Task: estimate the PBEsol result for antifluorite Na2S.
Answer: cell volume per atom 22.8 Å³/atom
Experiment gives it a volume of 23.39 Å³/atom (diffraction).

Q: What does rVV10 give for Zr2MoSe3Te3 (P3m1)?
A: The cell volume per atom is 26.8 Å³/atom.

Q: What does PET-OMat-S (machine-learned potential) give for CaRh3Sn2 (P6mm)?
A: The cell volume per atom is 20.5 Å³/atom.

Task: estimate the BEEF-vdW result for As2OS2 (Cmc21) (remark: doubtful: it relaxed to a cell whose proportions differ from the given one's by over 8%).
Answer: cell volume per atom 22.6 Å³/atom

Task: estimate the r2SCAN result for AlGa3TiO8 (Cm).
Answer: cell volume per atom 10.9 Å³/atom

Q: What does AM05 give for KLi2Sb (R-3m)?
A: The cell volume per atom is 27.9 Å³/atom.

Q: What does LDA give for ZrPtS3Te (P3m1)?
A: The cell volume per atom is 21.2 Å³/atom.

Task: estimate the rigid-ion Morse (force field) result for t-ZrO2 (-2% (100) biaxial strain) (remark: doubtful).
Answer: cell volume per atom 10.7 Å³/atom
Experiment gives unstrained ZrO2 (P42/nmc) a volume of 11.16 Å³/atom (diffraction).